formula; symmetry; system; functional; result; expt.
GaAlN2; R-3m; +2% biaxial strain in the (0001) plane, other dimensions held; GLLB-SC; theoretical bandgap 3.83 eV; -
CoCrSbO6; P42nm, No. 102; -; DFT-r2SCAN; net magnetic moment μ 0.22 Bohr magnetons per atom; -
Sc2PbHfO6; Pmn21; -; DFT-HSE06; theoretical bandgap 4.44 eV; -
TiSnSe4; -; isolated sheet; DFT-PBE; "cell parameter a 3.643 angstrom; b 6.631 angstrom; mean distance to the closest neighbouring atom 2.615 angstrom; distance between the outermost atomic planes 3.156 angstrom; shortest Sn–neighbor distance in the first coordination shell 2.717 angstrom; longest center-to-vertex distance in the Sn coordination polyhedron 2.770 angstrom"; -
Sr2BiNbO6; Amm2, No. 38; -; DFT-PBEsol; formation energy per atom -2.42 eV per atom; -
CsTiBr3; P63/mmc, No. 194; +3% biaxial strain in the (0001) plane; DFT-r2SCAN; "DOS within ~0.2 eV of EF 0.489 states/eV per atom; spin polarisation of the electronic states near the Fermi level 79.36 %"; -
FeCoCu; P3m1, No. 156; -; EAM (force field); "elastic stiffness coefficient c44 38.45 GPa; VRH Poisson's ratio 0.356; aggregate compressional wave velocity VP 4.858 km s⁻¹; polycrystalline transverse sound velocity 2.297 km s⁻¹; θD from the mean sound velocity 340.3 K"; -
TiS2; P-3m1, No. 164; -1.5% biaxial strain in the (0001) plane; PBE+D3(BJ); cell volume per atom 17.5 Å³ per atom; unstrained TiS2 (P-3m1): volume 19.14 Å³/atom (diffraction)